Simulation summary

PBEsol+DMFT gives AlFe2Mn [P4/mmm] a largest lasting magnetic moment of any d shell in the paramagnetic regime of 2.339 μB and a max. d-shell μ_inst of 2.849 μB.
DFT-LDA gives RuCo5Cu2 [Immm] (+4.5% shear strain between [001] and [100]) a DOS within ~0.2 eV of E_F of 1.412 states/eV per atom, a near-E_F spin polarization of -44.39 % and a maximum site-projected spin moment of 1.472 μB.
BEEF-vdW predicts that Mo3S6Te2Ti [P3m1] (biaxial ε_∥ = -1.6%, (0001) plane) has a mean atomic volume of 20.7 Å^3/atom.
MACE-MPA-0 (machine-learned potential) gives MoN4Ti3 [R-3m] a formation energy from the elements of -1.38 eV per atom.
HSE predicts that CoIrMoRh [Pmmm] has a softest optical mode frequency at q = 0 (negative if unstable) of 113.5 cm-1.
GGA-PBEsol predicts that N2PbSiTi4 [P2/m] has a DOS within ~0.2 eV of E_F of 0.687 states/eV per atom.
r²SCAN predicts that β-molybdenum diboride has an a-axis lattice constant of 3.016 Å, a c-axis length of 20.89 Å, a ρ_calc of 7.118 g cm⁻³ and a mean nearest-neighbor separation of 1.935 Å. When it is measured, a = 3.012, c = 20.94 Å (powder XRD) and the density is 7.12 g/cm³ (rhomb).
optB86b-vdW predicts that AsLa4PTe2 [Pmm2] (biaxial ε_∥ = -2%, (001) plane) has a computed E_gap of 0.00 eV.
GGA-PBEsol gives VFeRhPt [Pmmm] (at 3 GPa) (remark: doubtful) a largest V–ligand distance in the first coordination shell of 2.658 Å and a ΔV/V_0 of -1.218 %.
HSE predicts that FeS [P63/mmc] (remark: doubtful: a missing or small moment may come from starting with too little spin, or none) has a computed minimum direct energy gap of 1.060 eV. Experimentally, FeS (hexagonal troilite, P-62c) has a band gap of 0.04 eV.
TM predicts that Mg2PbCl6 [P-31m] (-1.5% biaxial strain in the (0001) plane) (remark: doubtful) has a harmonic mean of the directional hole effective masses of 1.392 mₑ.
GGA-PBEsol gives CuH2OCl [Pmma] a mean atomic volume of 11.1 Å^3/atom.